Simulation summary

We ran PBE+D3 on Bi₄Se₂Te in C2/m, #12 and found that its calculated VBM–CBM gap is 0.0 eV.
When the (010) face of HfO₂ (hafnium oxide) in P2₁2₁2, #18 (film 10.3 angstroms in thickness) is calculated with HSEsol, the calculated VBM–CBM gap is 3.7 eV. In experiments on bulk HfO2 (phase not stated), the band gap is 5.8 eV.
We ran PBE on Ba₂FeNbO₆ (barium iron niobium oxide) in Pmm2, #25 (remark: not the ground state) and found that its calculated VBM–CBM gap is 0.0 eV.
We ran PBE+D3(BJ) on an atomically thin sheet of ordered WS₀.₅Se₁.₅ in P2₁/m, #11 (1-layer) and found that its calculated VBM–CBM gap is 1.7 eV.
We ran HSE06@PBE on the (001) face of Si in C2/m, #12 (17.3 Å layer with hydrogen surface passivation) and found that its calculated VBM–CBM gap is 1.4 eV. Experimentally, bulk Si (phase not stated) has a band gap of 1.17 eV (indirect, X valley).
When the (110) face of HgTe (mercury telluride) in F-43m, #216 (film 13.8 angstroms in thickness) is calculated with HSE06, the calculated VBM–CBM gap is 0.9 eV. In the lab, bulk HgTe (F-43m) shows a band gap of 0 eV (a semimetal, at an unstated temperature).
We ran PBE0@PBE on the (0001) face of α-quartz GeO₂ in P3₂21, #154 (film 9.5 angstroms in thickness) and found that its calculated VBM–CBM gap is 5.9 eV. Measurements on bulk GeO2 (hexagonal, quartz type, P3121) find a band gap of 6.6 eV.
We ran HSE03 on the (110) face of chalcopyrite AlCuSe₂ in I-42d, #122 (film 7.9 angstroms in thickness) and found that its calculated VBM–CBM gap is 2.1 eV. As measured, bulk AlCuSe2 (I-42d) has a band gap of 2.7 eV.
When the (101) face of CaCo₂As₂ (calcium cobalt arsenide) in I4/mmm, #139 (film 7.5 angstroms in thickness) is calculated with r2SCAN, the calculated VBM–CBM gap is 0.0 eV.
When BaCaMoO₆Sr in F-43m, #216 is calculated with RPBE, the calculated VBM–CBM gap is 2.2 eV.
We ran r2SCAN+rVV10 on an atomically thin sheet of ZrSnS₄ (zirconium tin sulfide) in P2/m, #10 (1-layer) and found that its calculated VBM–CBM gap is 0.6 eV.
When the (001) face of B1 InN (film 11.6 angstroms in thickness) is calculated with PW91, the calculated VBM–CBM gap is 0.0 eV. Experiment gives bulk InN (wurtzite, P63mc) a band gap of 0.7 eV (298 K, approximate).
We ran vdW-DF-C09 on ordered Ge₁.₅SnSi₀.₅N₄ in Pm, #6 and found that its calculated VBM–CBM gap is 1.0 eV.
When AlTaO₄ (aluminum tantalum oxide) in C2/m, #12 is calculated with HSE06@PBE, the calculated VBM–CBM gap is 6.0 eV.
When tetragonal O₄PbW is calculated with PBEsol, the calculated VBM–CBM gap is 3.1 eV. When it is measured, the optical gap is 4.3 eV (exciton peak from polarized reflectivity).
When ordered Al₀.₂₅Ga₀.₇₅P₀.₁₂₅As₀.₈₇₅ in Cm, #8 is calculated with HSE06@PBE, the calculated VBM–CBM gap is 1.3 eV.